crystal & space group & system & method & remark & result & measured \\
\hline
monoclinic trinickel tetrasulfide & C2/m & same cell size and shape as Ni3Se4 & DFT-r2SCAN & - & mean density of states in a window of roughly ±0.2 eV centred on EF 0.686 states/eV per atom & - \\
rhombohedral Mn2ZnC & R-3m & - & DFT (LDA) & - & mean density of states in a window of roughly ±0.2 eV centred on EF 0.688 states/eV per atom; mean Fermi velocity ⟨vF⟩ 2.222 10⁵ m/s; spin polarization P close to the Fermi level 8.54 %; max. atomic spin moment ms 1.894 μB & - \\
cubic PdPt3In4 & Im-3m & -0.75% uniaxial strain parallel to [110] & HISS+SOC & - & mean density of states in a window of roughly ±0.2 eV centred on EF 0.277 states/eV per atom; strain energy per atom 0.013 meV per atom; uniaxial stress (tension positive) 0.068 GPa & - \\
orthorhombic Zr2Ru3PtSi2Ge & Amm2 & - & vdW-DF2 & doubtful: the average over energy may be far from the value at the Fermi level itself, and can even change the other way & mean density of states in a window of roughly ±0.2 eV centred on EF 0.610 states/eV per atom & - \\
orthorhombic VMo4Sn & Cmmm & 1.5 GPa & TASK & - & mean density of states in a window of roughly ±0.2 eV centred on EF 0.874 states/eV per atom & - \\
MnAl & P4/mmm & - & DFT-PBEsol & - & mean density of states in a window of roughly ±0.2 eV centred on EF 0.543 states/eV per atom; mean Fermi velocity ⟨vF⟩ 4.643 10⁵ m/s; spin polarization P close to the Fermi level -39.79 %; max. atomic spin moment ms 2.261 μB & MnAl (τ, P4/mmm): ordered moment = 1.94 μB (for Mn) \\
rhombohedral Pt3S4 & R-3m & 1 GPa & DFT-PBEsol & - & mean density of states in a window of roughly ±0.2 eV centred on EF 0.313 states/eV per atom & - \\
ZrTi2Si2 & P4/mbm & -1% uniaxial strain along [001] & DFT-PBEsol & - & mean density of states in a window of roughly ±0.2 eV centred on EF 0.764 states/eV per atom; strain energy per atom 0.747 meV per atom; uniaxial stress (tension positive) -1.590 GPa & - \\
orthorhombic WCoNi2Si5 & Imm2 & - & DFT (LDA) & - & mean density of states in a window of roughly ±0.2 eV centred on EF 0.529 states/eV per atom & - \\
tetragonal SrZn2InGe & I4mm & same cell size and shape as SrMg2InGe & WC & - & mean density of states in a window of roughly ±0.2 eV centred on EF 0.231 states/eV per atom & - \\
hexagonal Zr6PdSe2 & P-62m & 15 GPa & DFT-HSE06 & - & mean density of states in a window of roughly ±0.2 eV centred on EF 0.356 states/eV per atom & - \\
tetragonal InGa2 & I4/mmm & biaxial ε∥ = +2%, (001) plane & DFT-PBEsol & - & mean density of states in a window of roughly ±0.2 eV centred on EF 0.416 states/eV per atom; mean Fermi velocity ⟨vF⟩ 13.55 10⁵ m/s & - \\
Pd4InSn2Sb & Pmm2 & on the lattice of Ni4InSn2Sb & AM05 & - & mean density of states in a window of roughly ±0.2 eV centred on EF 0.348 states/eV per atom & - \\
orthorhombic uranium digermanide & Cmmm & biaxial ε∥ = +4.5%, (100) plane & HSEsol & - & mean density of states in a window of roughly ±0.2 eV centred on EF 0.425 states/eV per atom; spin polarization P close to the Fermi level 9.49 %; max. atomic spin moment ms 1.817 μB & unstrained UGe2 (Cmmm): ordered moment = 1.42 μB (for U) \\
cubic Rh3Ga & Fm-3m & - & LAK & - & mean density of states in a window of roughly ±0.2 eV centred on EF 0.728 states/eV per atom; mean Fermi velocity ⟨vF⟩ 2.428 10⁵ m/s; spin polarization P close to the Fermi level -63.06 %; max. atomic spin moment ms 1.185 μB & - \\
orthorhombic ordered TaGa0.75Al0.25 & Pmm2 & +1% uniaxial strain parallel to [001] & DFT-r2SCAN & - & mean density of states in a window of roughly ±0.2 eV centred on EF 0.224 states/eV per atom; strain energy per atom 1.194 meV per atom; uniaxial stress (tension positive) 2.282 GPa & - \\
1T-PtSe2 & P-3m1 & -1% uniaxial strain along [11-20] & MN12-L & - & mean density of states in a window of roughly ±0.2 eV centred on EF 0.047 states/eV per atom & - \\
tetragonal LaAu2Cu2 & I4/mmm & - & DFT-HSE06 & - & mean density of states in a window of roughly ±0.2 eV centred on EF 0.386 states/eV per atom & - \\
Hf4AgIn3 & I4/mmm & +1% biaxial strain in the (100) plane & DFT-PBEsol & - & mean density of states in a window of roughly ±0.2 eV centred on EF 0.760 states/eV per atom; strain energy per atom 1.774 meV per atom; mean in-plane stress (negative in compression) 1.488 GPa & - \\
CrIn & Fd-3m & - & WC & - & mean density of states in a window of roughly ±0.2 eV centred on EF 0.623 states/eV per atom; mean Fermi velocity ⟨vF⟩ 3.728 10⁵ m/s; max. atomic spin moment ms 2.976 μB & - \\
monoclinic WInOBr4 & C2/m & - & r2SCAN+rVV10 & doubtful: the average over energy may be far from the value at the Fermi level itself, and can even change the other way & mean density of states in a window of roughly ±0.2 eV centred on EF 0.792 states/eV per atom & - \\
tetragonal Sr2Au3AlGe4 & P-4m2 & - & rSCAN & - & mean density of states in a window of roughly ±0.2 eV centred on EF 0.287 states/eV per atom & - \\
orthorhombic Ti3MoSi4 & Pmmm & (001)-plane biaxial strain: +3%, cell clamped out of plane & SOGGA & - & mean density of states in a window of roughly ±0.2 eV centred on EF 0.646 states/eV per atom; strain energy per atom 23.56 meV per atom; mean in-plane stress (negative in compression) 8.726 GPa & - \\
Ag4CuIn3 & P2/m & - & WC & - & mean density of states in a window of roughly ±0.2 eV centred on EF 0.262 states/eV per atom & - \\